- rhombohedral MgPb2Ge2S5 (R3m): DFT-r2SCAN me* 0.29 m₀
- orthorhombic bismuth fluoride (Cmcm): r2SCAN+D3(BJ) (remark: doubtful: two programs disagree under rVV10) volume 13 Å3/atom [lab value: BiF3 (Fm-3m): volume 12.09 Å³/atom (295 K, diffraction)]
- ZnCd3As8 (P-3m1): DFT-r2SCAN formation energy 0.1 eV/atom
- monoclinic CuCdAlS3 (Cm), (001)-plane biaxial strain: -1%: MACE-MPA-0 (machine-learned potential) lowest optical phonon frequency at Γ (imaginary shown as negative) 56.67 cm^-1
- tetragonal NbSiP (P4/nmm): r2SCAN+SOC volume 15 Å3/atom
- MoN2F4 (P-1), at 4 GPa: optB88-vdW largest local spin magnetic moment μ_spin 1.763 Bohr magnetons
- hexagonal Sc2O (P63mc): DFT-PBEsol DOS within ~0.2 eV of EF 0.859 states/eV per atom
- tetragonal Ru2Ni3Ag (P4/mmm): PET-OMat-S (machine-learned potential) G_Hill 83.16 GPa, Young's modulus E in the Hill approximation 217.3 GPa, elastic constant C11 328.9 GPa, elastic constant C12 111.2 GPa, elastic constant C13 146.7 GPa, elastic constant C33 231.6 GPa
- tetragonal BaPdGeSi2 (I4mm): DFT-PBEsol lowest optical phonon frequency at Γ (imaginary shown as negative) 111.7 cm^-1
- LaClBrI (R3m): rVV10 bulk modulus B 26 GPa
- SrScInSnO6 (R3): DFT-HSE06 calculated electronic band gap 4.2 eV
- zincblende aluminium arsenide (F-43m), +3% shear, axes [001] and [110]: DFT-r2SCAN average distance from each atom to its closest neighbor 2.444 Å, d_min(Al–first shell) 2.444 Å, distance from Al to its farthest first-shell neighbor 2.474 Å
- MgNiTh2N4 (Pmm2), +1.5% shear strain between [001] and [100]: DFT-PBEsol (remark: without LO-TO splitting) highest phonon wavenumber at q = 0 (without LO–TO splitting) 611 cm^-1
- 2H-MoTe2 (P63/mmc), -3% biaxial strain in the (0001) plane, other dimensions held: BEEF-vdW elastic strain energy 22.89 meV per atom, average in-plane stress (tensile positive) -4.722 GPa
- tetragonal MgLaY (I4mm), +2.25% shear, axes [110] and [001]: DFT (LDA) DOS within ~0.4 eV of EF 1.184 states/eV per atom
- hexagonal Ti6MoAlC4 (P-6m2): DFT-r2SCAN volume 13 Å3/atom